| compound | space group | system | lab value | functional | remark | calculated smallest valence-to-conduction band gap at the same k-point [eV] |
|---|---|---|---|---|---|---|
| InTe | C2/m | - | InTe (I4/mcm): band gap 0.22 eV (polycrystal, optical absorption) | PBE+D3(BJ) | doubtful: the gap is so narrow that the bands may be crossed or inverted | 0.214 |
| GeSeSnTe | R3m | - | - | HSE06 | - | 0.778 |
| inverse perovskite BaF₃Li | - | - | optical gap 10.08 eV (single crystal, VUV absorption edge) | PBEsol | - | 6.610 |
| CsCu2Br3 | Cmcm | - | optical gap 3.89 eV (powder, photoluminescence excitation peak at room temperature) | HSEsol | - | 2.955 |
| C₂NbSb | - | two-dimensional crystal | - | HSE06@PBE | - | 2.290 |
| In3P2As | P3m1 | -0.75% biaxial strain in the (0001) plane | - | HSE06@PBE | - | 1.080 |
| Si3P4 | P63/m | - | - | HSE06 | doubtful: the step to a band edge, which was taken from another method's bands, may not hold here | 0.584 |
| gold scandium oxide AuScO₂ | P3m1 | - | - | PBE | - | 0.286 |
| BaSrTi2O6 | Fm-3m | +1.5% uniaxial strain along [111], other dimensions held | BaSrTi2O6 (alloy, Pm-3m): smallest direct gap 3.96 eV (film, optical transmittance) | PBEsol | - | 1.760 |
| As₄S₄SeTe | Imm2 | -3% [100] uniaxial strain | - | HSE06@PBE | - | 2.144 |
| MoSSe | P-6m2 | - | - | HSE06 | - | 1.279 |
| wurtzite GaN | P6₃mc | +0.5% [112̄0] uniaxial strain | unstrained GaN (wurtzite, P63mc): band gap 3.44 eV (300 K) | PBE | - | 1.923 |